[PBE] NbWSi (P-62m): theoretical energy band gap = 0.00 eV
[PET-OMat-S (machine-learned potential)] Sr2NiMoO6 (Fm-3m), sheared by +4.5% between the [001] and [110] axes: total energy per atom referenced to zero strain = -0.658 meV atom⁻¹, shearing stress (τ) = 3.319 GPa
[EAM (force field)] γ-Fe (remark: not the ground state): shear modulus (VRH average) = 28.67 GPa, Hill Young's modulus E_H = 78.58 GPa, elastic constant C11 = 105.6 GPa, elastic constant C12 = 98.77 GPa, elastic constant C44 = 80.01 GPa, ν (Hill average) = 0.370; vs lab value: Young's modulus 120 GPa (austenite (fcc), 1185 K, dynamic technique), C11 154 GPa (γ (fcc), single crystal, 1428 K, adiabatic, approximate), C12 122 GPa (γ (fcc), single crystal, 1428 K, adiabatic, approximate), C44 77 GPa (fcc, 1428 K); Fe (Im-3m): shear modulus 82 GPa (polycrystal, electrolytic); Fe (bcc, Im-3m): Poisson's ratio 0.293
[PET-OMat-S (machine-learned potential)] ordered Ge1.5Si1.5N4 (R3) (remark: without LO-TO splitting): highest Γ-point phonon frequency = 880 cm⁻¹
[PBE] TiNbO4 (I-4m2), (001)-plane biaxial strain: +1.6%: total magnetic moment per atom = 0.10 μ_B/atom
[HSE06] SrAl2TiO6 (R32): theoretical energy band gap = 3.08 eV
[PBEsol] polar orthorhombic HfO2 (Pca2_1): theoretical direct band gap = 4.664 eV; vs lab value: HfO2 (phase not stated): smallest direct gap 5.9 eV
[HSE06] CdNi2Cl6, sheet, lattice parameters set to MnNi2Cl6 values: total magnetic moment per atom = 0.44 μ_B/atom
[r²SCAN] Au2CuSn3 (P-3m1), uniaxially strained by +2% along [1-100], zero transverse strain: DOS within ~0.4 eV of E_F = 0.331 states/eV per atom
[PBEsol] CoNiO2 (R-3m), (11-20)-plane biaxial strain: +2.4%, cell clamped out of plane: DOS within ~0.2 eV of E_F = 0.705 states/eV per atom, ⟨v_F⟩ = 1.277 10⁵ m/s, spin polarization P close to the Fermi level = -96.91 %, largest atomic spin magnetic moment = 2.392 Bohr magnetons
[PBE0@PBE] ordered PdTe0.5Se0.5S, sheet, +2% in-plane biaxial strain: theoretical direct band gap = 2.872 eV
[rVV10] GeBi2Sb2Se7 (P3m1): formation energy per atom = -0.31 eV atom⁻¹
[PBE] Au3Ag4In5 (Cm), (010)-plane biaxial strain: -2.25%: DOS within ~0.4 eV of E_F = 0.291 states/eV per atom
[PBE] anatase-type ZrO2 (I41/amd): atomic volume = 14.7 Å^3/atom; vs lab value: ZrO2 (P21/c): volume 11.72 Å³/atom (diffraction)
[LDA] AgIn (P4/mmm) (remark: without LO-TO splitting): highest Γ-point phonon frequency = 133 cm⁻¹
[PET-MAD-S 1.6 (machine-learned potential)] RuPt (R-3m): frequency of the lowest Γ-point optical mode (negative values denote imaginary frequencies) = 122.0 cm⁻¹